First-principles data

Within DFT (LDA), CdZnHg2Te4 (space group P-42m) (+3% uniaxial strain along [001]) is found to have a volume of 32.0 Å3/atom.
Within PET-MAD-S 1.6 (machine-learned potential), InGa$_{2}$N$_{3}$ (space group P6$_{3}$mc, no. 186) (-1.5% biaxial strain in the (0001) plane) is found to have a volume of 12.5 Å3/atom.
Pt$_{4}$GeSi$_{3}$ (space group Pm, no. 6) (+1.2% biaxial strain in the (100) plane) was studied in DFT-PBE, where its volume equals 15.9 Å3/atom.
AgCuSn (space group I4/mmm, no. 139) was studied in PET-OMat-S (machine-learned potential), where its volume equals 18.5 Å3/atom.
Within DFT-PBE, zinc-blende GaP (space group F-43m) (-2% biaxial strain in the (001) plane) is found to have a volume of 20.3 Å3/atom. Measurements on unstrained GaP (F-43m) find a volume of 20.24 Å³/atom (diffraction).
Within DFT-PBEsol, Pt$_{2}$AuAg (space group P2/m, no. 10) is found to have a volume of 15.7 Å3/atom.
Within PET-OMat-S (machine-learned potential), LaIrSi$_{3}$ (space group I4mm, no. 107) is found to have a volume of 18.3 Å3/atom. In the lab, it shows a volume of 17.99 Å³/atom (diffraction).
La$_{2}$AuZn (space group P4/mmm, no. 123) (+2.4% biaxial strain in the (001) plane) was studied in PET-OMat-S (machine-learned potential), where its volume equals 27.3 Å3/atom.
Ti$_{5}$Si$_{3}$C (space group P6$_{3}$/mcm, no. 193) (+1% biaxial strain in the (0001) plane) was studied in CHGNet 0.3.0 (machine-learned potential), where its volume equals 14.2 Å3/atom.
Within DFT-PBEsol, HfZrN$_{2}$ (space group P4/mmm, no. 123) (+0.8% biaxial strain in the (001) plane) is found to have a volume of 11.7 Å3/atom.
Within MACE-MPA-0 (machine-learned potential), Sr$_{2}$TiSnO$_{6}$ (space group Fm-3m, no. 225) (at 1.5 GPa) is found to have a volume of 12.9 Å3/atom.
NiCdTi$_{2}$O$_{6}$ (space group R3, no. 146) was studied in DFT-PBEsol, where its volume equals 10.7 Å3/atom.
Na$_{2}$TaNbO$_{6}$ (space group P4/mmm, no. 123) was studied in DFT-PBE, where its volume equals 12.6 Å3/atom.
Within PET-OMAD-S (machine-learned potential), zinc-blende HfC (space group F-43m, no. 216) is found to have a volume of 15.6 Å3/atom.
Re (space group Fm-3m) was studied in rSCAN, where its volume equals 14.7 Å3/atom. In the lab, Re (P63/mmc) shows a volume of 14.71 Å³/atom (diffraction).
wurtzite MgTe (+1.5% biaxial strain in the (10-10) plane) was studied in RPBE, where its volume equals 36.1 Å3/atom. In the lab, unstrained MgTe (P63mc) shows a volume of 33.00 Å³/atom (diffraction).
cadmoselite (CdSe) (-1.5% uniaxial strain along [0001]) was studied in bond-order (force field), where its volume equals 27.5 Å3/atom. When unstrained CdSe (P63mc) is measured, the volume is 28.05 Å³/atom (diffraction).
LiCu$_{2}$ (space group I4/mmm, no. 139) was studied in DFT-PBE, where its volume equals 12.6 Å3/atom.
In$_{3}$Ga$_{2}$ScN$_{6}$ (space group P3m1, no. 156) was studied in DFT-PBE, where its volume equals 14.4 Å3/atom.
Within DFT-PBE, zinc-blende SnGe is found to have a volume of 30.5 Å3/atom.
Within SevenNet-l3i5 (machine-learned potential), CoGa$_{3}$ (space group P4$_{2}$/mnm, no. 136) (+1% uniaxial strain along [100]) is found to have a volume of 16.0 Å3/atom. Measurements on unstrained CoGa3 (P42/mnm) find a volume of 15.64 Å³/atom (diffraction).
WMoS$_{4}$ (space group P-6m2, no. 187) was studied in rev-vdW-DF2, where its volume equals 17.9 Å3/atom.
Within DFT-PBEsol, BaPb$_{2}$Zr$_{3}$O$_{9}$ (space group Amm2, no. 38) is found to have a volume of 14.6 Å3/atom.
Within MACE-MPA-0 (machine-learned potential), ScNbGe$_{2}$ (space group Pmn2$_{1}$, no. 31) (+0.75% biaxial strain in the (100) plane) is found to have a volume of 17.9 Å3/atom.